DFT results

compound  space group  system  method  result  measured
Si3GeN4O2  P1  -  mBJ  computed band gap 5.75 eV  -
Bi2OS2  P4/nmm  sheet, 1 layer  r2SCAN+D3(BJ)  computed smallest direct gap 1.153 eV  bulk Bi2OS2 (tetragonal layered, CeOBiS2 type, P4/nmm): band gap = 0.99 eV (powder, diffuse reflectance)
W2C  Pbcn  neutral O interstitial, 24-atom cell  PBEsol  largest shift of a host atom 0.424 Å  -
monoclinic AlInN<sub>2</sub>  Cm, monoclinic  As-for-N substitution (AsN) (site 4 of 4), 1 in every 16 substituted  PBE  lattice constant a 12.46 Å; lattice constant b 3.369 Å; lattice constant c 5.908 Å; mean distance from the doped site to its 4 nearest neighbours 2.405 Å; change in volume per atom 4.597 %  -